LaY2O4 [Cmcm], -0.75% biaxial strain in the (001) plane by DFT (r2SCAN) (remark: doubtful: the average over energy may be far from the value at the Fermi level itself, and can even change the other way) -> density of states within about 0.4 eV of the Fermi energy 0.206 states/eV per atom
Ti₂NbO₆ [P312] by SevenNet-l3i5 (machine-learned potential) -> single-crystal elastic constant C44 50.82 GPa, Poisson's ratio from the Hill-averaged bulk and shear moduli 0.348, longitudinal sound velocity v_l (polycrystalline) 7.617 km/s, v_t (polycrystal) 3.678 km/s, θ_D from elastic constants 554.6 K
InCoRhTi [I-4m2] by PBEsol+DMFT -> long-time d-shell moment in the paramagnet (maximum over sites) 0.662 μ_B, largest instantaneous d-electron local moment 1.563 μ_B, quasiparticle mass enhancement 1.939
copper by PET-MAD-S 1.6 (machine-learned potential) -> V/N 11.5 A^3/atom [expt.: volume 11.79 Å³/atom (293 K, diffraction)]
A15 PtV₃ by DFT (r2SCAN) -> density of states within about 0.2 eV of the Fermi energy 1.321 states/eV per atom, G_Hill 110.1 GPa, modulus of elasticity (Hill average) 285.8 GPa, single-crystal elastic constant C11 432.6 GPa, single-crystal elastic constant C12 137.6 GPa, single-crystal elastic constant C44 90.39 GPa
PtCoSe₄ [P2/c] by r2SCAN+rVV10 -> ρ 8.274 g cm⁻³, average nearest-neighbor distance ⟨d_NN⟩ 2.394 Å
CoRuTi₂Sb₂ [R3m] by DFT-PBEsol -> density of states within about 0.2 eV of the Fermi energy 0.896 states/eV per atom
delafossite CuLaO₂, +1.6% biaxial strain in the (10-10) plane, other dimensions held by hybrid DFT (HSE06) -> computed band-gap energy 3.88 eV
In₃P₂As [I-4m2] by GFN1-xTB (tight binding) -> V/N 27.0 A^3/atom
Sr6ZnGa [Cmmm] by SevenNet-l3i5 (machine-learned potential) -> bulk elastic modulus 17 GPa
MnTeS₂ [R-3m], +2% biaxial strain in the (0001) plane by r2SCAN-L -> computed band-gap energy 0.00 eV
V₂SiN₂S₂ [P-6m2] by PET-MAD-S 1.6 (machine-learned potential) -> formation energy from the elements -1.00 eV per atom
In₇Te [Fm-3m], +1.5% uniaxial strain along [110] by vdW-DF3-opt1 -> computed band-gap energy 0.00 eV
InPdCoHf [P-43m] by DFT (LDA) (remark: doubtful) -> density of states within about 0.4 eV of the Fermi energy 0.701 states/eV per atom, largest atomic spin magnetic moment 0.708 μ_B
Ni₂KS₂ [I4/mmm] by hybrid DFT (HSE06) (remark: doubtful: it relaxed to a cell whose proportions differ from the given one's by over 8%) -> density of states within about 0.2 eV of the Fermi energy 0.634 states/eV per atom
TaWMo2Se8 [P-6m2], -3% biaxial strain in the (0001) plane by r2SCAN+rVV10 -> unit cell dimension a 3.247 Å, c-axis lattice parameter 26.46 Å, ρ 8.171 g cm⁻³, average nearest-neighbor distance ⟨d_NN⟩ 2.528 Å, shortest center-to-vertex distance in the Mo coordination polyhedron 2.517 Å, maximum distance from Mo to its first-shell neighbors 2.518 Å
Ti₂CdC [R-3m] by DFT-PBEsol -> formation energy from the elements -0.62 eV per atom
PtMoTiSi₃ [Amm2], -1.2% uniaxial strain along [001] by mBEEF -> density of states within about 0.2 eV of the Fermi energy 0.475 states/eV per atom
ZnCo₂Sc₃ [P4/mmm], spins ferromagnetic by DFT (r2SCAN) -> computed band-gap energy 0.00 eV
TaPd5Si [P4/mmm] by DFT (r2SCAN) -> single-crystal elastic constant C33 286.3 GPa, single-crystal elastic constant C44 59.12 GPa, Poisson's ratio from the Hill-averaged bulk and shear moduli 0.374, longitudinal sound velocity v_l (polycrystalline) 4.896 km/s, v_t (polycrystal) 2.194 km/s, θ_D from elastic constants 297.1 K
Pb3SeSTe [C2/c] by SCAN -> computed band-gap energy 0.48 eV
Cd₃MgSe₄ [P2₁/m], on the lattice of MgCd3S4 by DFT (LDA) -> computed band-gap energy 0.00 eV
TiSi [P4/mmm] by PET-OMAD-S (machine-learned potential) -> V/N 14.0 A^3/atom
Au2CdSiS4 [Pmn21] by DFT (r2SCAN) -> formation energy from the elements -0.44 eV per atom
Hg₂Ge₂As₃P [C2] by DFT (r2SCAN) (remark: doubtful) -> average nearest-neighbor distance at the 4-coordinate Hg site 2.624 Å
Hg₄STe₃ [P-43m] by DFT-PBEsol -> G_Hill 11.42 GPa, modulus of elasticity (Hill average) 31.59 GPa, single-crystal elastic constant C11 55.64 GPa, single-crystal elastic constant C12 39.99 GPa, single-crystal elastic constant C44 14.71 GPa, Poisson's ratio from the Hill-averaged bulk and shear moduli 0.384
Al₃Ga₃ScSb₇ [R3m] by hybrid DFT (HSE06) -> computed minimum direct band gap 1.046 eV
FeCuCl₃I [P1] by DFT-PBEsol (remark: not the ground state) -> largest atomic spin magnetic moment 3.538 μ_B
Ga₂Au₂CaSr [P-3m1], -2% uniaxial strain along [0001] by DFT (r2SCAN) -> V/N 23.0 A^3/atom
aluminum [Pm-3n] by rMS-RPBEl -> V/N 17.0 A^3/atom [expt.: Al (Fm-3m): volume 16.41 Å³/atom (diffraction)]
Hf₂ScAs [Cmcm] by MACE-MPA-0 (machine-learned potential) -> bulk elastic modulus 98 GPa
BiZnIn [Cm] by DFT-PBEsol -> ρ 8.696 g cm⁻³, average nearest-neighbor distance ⟨d_NN⟩ 2.736 Å, unit cell dimension a 7.827 Å, unit-cell edge length b 5.677 Å, c-axis lattice parameter 6.975 Å, lattice angle β of the conventional cell 106.4 °